| Formula | Space group | Method | Atomic volume [Å3/atom] | expt. |
|---|---|---|---|---|
| ordered Na₀.₂Li₀.₈Cl | #12 | DFT (r2SCAN) | 17.8 | - |
| V₄Rh₅ | #139 | DFT (r2SCAN) | 13.6 | - |
| Mn₂Co₃Si | #65 | DFT (r2SCAN) | 11.2 | - |
| ordered Rb₂Sn₀.₅Si₀.₅Te₃ | #1 | r2SCAN+rVV10 | 41.3 | - |
| Cs₂KMn(CN)₆ | #14 | DFT (r2SCAN) | 22.1 | volume 21.67 Å³/atom (85 K, diffraction) |
| Y₄ScIn₅ | #123 | DFT (r2SCAN) | 25.6 | - |
| La₂Rh₄Zn₃ | #64 | DFT (r2SCAN) | 17.9 | - |
| Sr2BiSnSe5 | Cmc21 | r2SCAN+rVV10 | 28.7 | - |
| ordered Sr₀.₅Ca₁.₅Pd | #12 | r2SCAN+rVV10 | 31.6 | - |
| La₂PdPt₃Ga₂ | #156 | DFT (r2SCAN) | 20.7 | - |
| Pu₂ON | #166 | DFT (r2SCAN) | 15.2 | - |
| La8Pd4O21 | P63cm | DFT (r2SCAN) | 13.9 | - |
| Mg₆AlS₈ | #225 | DFT (r2SCAN) | 18.4 | - |
| AcRhSbO | P4/nmm | DFT (r2SCAN) | 21.6 | - |
| Mn₆ZnP₄ | #187 | DFT (r2SCAN) | 13.4 | - |
| BaSr₂Pd | #63 | r2SCAN+rVV10 | 40.8 | - |